First-principles data

Crystal, Symmetry, Case, Functional, Remark, Result, expt.
Ge4Si, Imma, -0.75% biaxial strain in the (010) plane, PET-MAD-S 1.6 (machine-learned potential), -, "energy relative to the unstrained cell 1.178 meV/atom; mean in-plane stress, positive in tension -1.102 GPa", -
zirconium titanium niobium nitride (Zr2Ti4NbN7), "R-3m, rhombohedral", +1% (0001) biaxial strain, PET-OMAD-S (machine-learned potential), -, volume 10.3 Å³/atom, -
osbornite (TiN), -, "under uniaxial strain of +3% in the [001] direction, other dimensions fixed", PBE, without LO-TO splitting, top optical phonon 497 cm-1, -
indium gallium aluminum sulfide (In2GaAlS6), "P-6m2, hexagonal", -, MACE-MPA-0+D3(BJ) (machine-learned potential), -, volume 20.6 Å³/atom, -
intermetallic Ti2V3Mo3, "Pmm2, orthorhombic", -, PBE, -, density 7.375 g/cm³; mean distance to the nearest neighbour 2.617 Å; lattice constant a 3.100 Å; lattice constant b 4.494 Å; lattice constant c 8.672 Å; mean distance from the Ti site to its 14 nearest neighbours 2.894 Å, -
strontium tin oxide (SrSnO3), "Cmcm, orthorhombic", at a pressure of 7.5 GPa, rigid-ion Morse (force field), -, enthalpy relative to the Pm-3m structure -9.13 meV/atom, -
SiC, "R3m, rhombohedral", -, MS2, doubtful: it includes the strain energy of another functional's geometry, energy of formation -0.11 eV/atom, "SiC (phase not stated): formation enthalpy = -66.2 kJ/mol, or -0.343 eV/atom (298 K)"
BiSb3S3Te3, "R3m, rhombohedral", -1% [100] uniaxial strain, PBE+D3(BJ), -, lattice constant a 4.088 Å; lattice constant c 57.13 Å; density 6.305 g/cm³; mean distance to the nearest neighbour 2.839 Å; shortest distance from Bi to its first shell of neighbours 2.740 Å; longest distance from Bi to its first shell of neighbours 2.745 Å, -
ordered In0.5Al0.5Sb, "P-4m2, tetragonal", +1% (001) biaxial strain, PBEsol, -, lattice constant a 4.526 Å; lattice constant c 6.254 Å; density 4.994 g/cm³; mean distance to the nearest neighbour 2.722 Å; shortest distance from Al to its first shell of neighbours 2.693 Å; longest distance from Al to its first shell of neighbours 2.693 Å, -
rock salt TbAs, -, "under uniaxial strain of +1% in the [110] direction, other dimensions fixed", r2SCAN, -, "density of states within about 0.2 eV of the Fermi level 0.058 states/eV per atom; spin polarisation near the Fermi level 65.94 %; largest spin moment on one atom 5.828 μB; energy relative to the unstrained cell 0.499 meV/atom; uniaxial stress, positive in tension 0.704 GPa", "unstrained TbAs (Fm-3m): ordered moment = 7.7 μB (powder, for Tb, neutron diffraction)"
Ir3NiSi4, R3, -, MACE-MPA-0 (machine-learned potential), -, elastic constant C44 70.71 GPa, -
intermetallic NbSn2, "Fddd, orthorhombic", +1% [010] uniaxial strain, LDA, -, "density of states within about 0.4 eV of the Fermi level 0.520 states/eV per atom; energy relative to the unstrained cell 0.896 meV/atom; uniaxial stress, positive in tension 1.338 GPa", -
PdIrGeSi, "Pm, monoclinic", +2.4% (100) biaxial strain, LDA, -, volume 15.1 Å³/atom, -
scandium aluminum nitride (Sc5Al2N7), "R-3m, rhombohedral", +1.5% [11-20] uniaxial strain, PBE, -, lattice constant c 52.98 Å; density 4.169 g/cm³; mean distance to the nearest neighbour 2.168 Å; shortest distance from Al to its first shell of neighbours 2.099 Å; longest distance from Al to its first shell of neighbours 2.154 Å; mean transverse strain -0.311 %, -
ordered HfGe0.5Sn0.5, "P3m1, trigonal", constrained to the Pb2GeSn lattice, revTPSS, -, density of states within about 0.2 eV of the Fermi level 1.536 states/eV per atom; mean Fermi velocity 2.431 10⁵ m/s, -
intermetallic Ti3Ta3Ru4Cu2, "P-3m1, trigonal", -2.4% (0001) biaxial strain, r2SCAN+rVV10, -, calculated band gap 0.00 eV, -
hafnium tin oxide (HfSnO4), "Pmn2_1, orthorhombic", -, PBEsol, -, energy of formation -2.70 eV/atom, -
lutetium zirconium nitride (Lu3ZrN4), "Pm-3m, cubic", -, PET-OMAD-S (machine-learned potential), -, longitudinal speed of sound in a polycrystal 6.188 km/s; transverse speed of sound in a polycrystal 3.793 km/s; elastic Debye temperature 539.1 K, -
W5Mo3, P2, -, EAM (force field), without LO-TO splitting, top optical phonon 275 cm-1, -
cadmium manganese zinc sulfide (CdMn2ZnS4), "Pm, monoclinic", -, PBE, not the ground state, volume 22.6 Å³/atom, -
Cd3F2Br4, "I4/mmm, tetragonal", -, PBE, doubtful, hole mass (harmonic mean over directions) 1.506 m_e, -
Al4NPAs2, Cm, -, r2SCAN, -, shortest distance from P to its first shell of neighbours 2.303 Å; longest distance from P to its first shell of neighbours 2.404 Å, -
tetragonal WSi2, "I4/mmm, tetragonal", +2% (001) biaxial strain, PBEsol, -, calculated band gap 0.00 eV, "WSi2 (hexagonal, P6222): band gap = 0.4 eV (film, thermal gap from intrinsic region above 800 K, metastable phase, sheet resistivity vs temperature)"
BiSbS3, -, two-dimensional (2D) nanosheet, HSE06@PBE, -, calculated smallest direct gap 1.773 eV, -